Computed values

Formula & Space group & Case & Functional & Calculated minimum direct band gap [eV] & expt. \\
\hline
ordered InP$_{0.4}$As$_{0.6}$ & R3m & - & r²SCAN+D3(BJ) & 0.412 & InP0.4As0.6 (alloy, F-43m): band gap 0.79 eV (film, 77 K, photoluminescence) \\
ordered TiSe$_{1.5}$S$_{0.5}$ & - & 2D slab & HSE06 hybrid DFT & 1.416 & - \\
ordered GeS$_{0.5}$Se$_{0.25}$Te$_{0.25}$ & Pm & - & HSE06@PBE & 1.207 & - \\
2H-SnS2 & P-3m1 & - & HSEsol & 2.091 & smallest direct gap 2.88 eV (CdI2 type, single crystal, forbidden direct transitions, optical absorption) \\
ordered Hf$_{0.25}$Zr$_{0.75}$O$_2$ & C222 & - & DFT (PBEsol) & 4.017 & - \\
InBN$_2$ & P3m1 & keeping the GaBN$_2$ lattice & r2SCAN meta-GGA & 1.968 & - \\
AlGaO$_3$ & R32 & biaxially strained by +1.5% in the (0001) plane, cell otherwise fixed & DFT (PBEsol) & 3.794 & AlGaO3 (alloy, R-3c): band gap 6.45 eV (film, XPS energy-loss onset) \\
Cu4NF & P-43m & - & PBE+U & 0.220 & - \\
PtSSe & - & 2D slab & DFT (PBE) & 1.659 & - \\
ordered W$_{0.5}$Mo$_{0.5}$Te$_2$ & - & 2D slab & DFT (PBE) & 1.072 & - \\
palmierite-type Nb$_2$Ba$_3$O$_8$ & - & +5.4% [0001]/[1-100] shear strain & WC & 4.717 & - \\
boron nitride (BN) & - & 2D slab & HSE06 hybrid DFT & 6.124 & - \\
1T-SnSe2 & P-3m1 & - & DFT (PBEsol) & 0.723 & smallest direct gap 1.62 eV (optical measurement) \\
CaNb2O6 & Fm-3m & - & DFT (PBE) & 1.532 & - \\
ordered In$_{0.5}$Al$_{0.5}$N & P3m1 & - & GW (G₀W₀@PBE) & 1.532 & In0.5Al0.5N (alloy, wurtzite, P63mc): optical gap 2.56 eV (film, sputtered on sapphire, degenerate n-type 10^20-10^21 cm-3, Burstein-Moss shifted) \\
AlInMgO$_4$ & R3m & uniaxial strain ε = +1.5% along [0001] & DFT (PBEsol) & 2.743 & - \\